Simulation summary

compound & symmetry & case & functional & remark & highest zone-center phonon frequency [cm-1] & measured \\
\hline
cubic YLiRb2I6 & Fm-3m, no. 225 & at the lattice parameters of Cs2LiYI6 & SevenNet-0 (machine-learned potential) & without LO-TO splitting & 149 & - \\
Pb2S3 & C2/m & - & rVV10 & without LO-TO splitting & 455 & - \\
monoclinic HgCd3Se2STe & Cm, no. 8 & - & PET-OMat-S+D3(BJ) (machine-learned potential) & without LO-TO splitting & 251 & - \\
rhombohedral Hg4CdS3Te2 & R3m, no. 160 & - & PET-MAD-S 1.6 (machine-learned potential) & without LO-TO splitting & 269 & - \\
chalcopyrite SnCdSb2 & - & +2.4% (100) biaxial strain, out-of-plane dimension fixed & PBEsol & without LO-TO splitting & 166 & - \\
rhombohedral CsSbSTe & R3m, no. 160 & - & r²SCAN & without LO-TO splitting & 210 & - \\
cubic CuPt & Pm-3m, no. 221 & - & PET-OMat-S (machine-learned potential) & without LO-TO splitting & 203 & - \\
tetragonal Bi2LaO4Br & P4/mmm, no. 123 & - & CAM-B3LYP & without LO-TO splitting & 534 & - \\
Sn3Si2 & Imm2 & -0.5% uniaxial strain along [010] & SevenNet-l3i5 (machine-learned potential) & without LO-TO splitting & 403 & - \\
ZrFeRhGa & F-43m & +1.5% biaxial strain in the (001) plane & PBEsol & without LO-TO splitting & 225 & - \\
rhombohedral AuKCl2 & R-3m, no. 166 & - & PET-OMat-S (machine-learned potential) & without LO-TO splitting & 326 & - \\
tetragonal ZnCs2Cl2Br2 & I4/mmm, no. 139 & - & r2SCAN+D3(BJ) & without LO-TO splitting & 177 & - \\
monoclinic InAgTe2O8 & C2/m, no. 12 & - & SevenNet-0 (machine-learned potential) & without LO-TO splitting & 772 & - \\
LiZn2ScSe4 & I-42m & at 0.5 GPa & PET-OMat-S (machine-learned potential) & without LO-TO splitting & 339 & - \\
monoclinic SnCsFBr2 & P21/m, no. 11 & at p = 1.5 GPa & r²SCAN & without LO-TO splitting & 448 & - \\
trigonal Ni2PtRu3 & P3m1, no. 156 & - & PET-OMat-S (machine-learned potential) & without LO-TO splitting & 274 & - \\
orthorhombic carbon disulphide & Cmce, no. 64 & - & PET-OMAD-S+D3(BJ) (machine-learned potential) & doubtful: it relaxed to a cell whose proportions differ from the given one's by over 8%; without LO-TO splitting & 1551 & highest zone-centre phonon = 1530 cm⁻¹ (ATR infrared) \\
2H β-gallium(II) selenide & - & +1% equibiaxial strain in (10-10) & PET-OMat-S+D3(BJ) (machine-learned potential) & without LO-TO splitting & 298 & unstrained GaSe (hexagonal layered (beta), P63/mmc): highest zone-centre phonon = 306.4 cm⁻¹ (single crystal, Raman scattering) \\
triclinic CdAuCuGeS3Te & P1, no. 1 & - & r²SCAN & without LO-TO splitting & 355 & - \\
cubic AlCu2Ti & Fm-3m, no. 225 & +1.6% equibiaxial strain in (001) & LDA & without LO-TO splitting & 309 & - \\
orthorhombic GeSi5 & Imm2, no. 44 & - & r²SCAN & without LO-TO splitting & 509 & - \\
orthorhombic lanthanum yttrium oxide & Imma, no. 74 & - & PBEsol & without LO-TO splitting & 631 & - \\
Sr2PtNi3 & R-3m & on the lattice of Sr2PtPd3 & PBEsol & without LO-TO splitting & 146 & - \\
2H-tantalum(IV) sulfide & - & uniaxial strain ε = +3% along [1-100] & rev-vdW-DF2 & without LO-TO splitting & 393 & unstrained TaS2 (2H, P63/mmc): highest zone-centre phonon = 400 cm⁻¹ (Raman spectroscopy) \\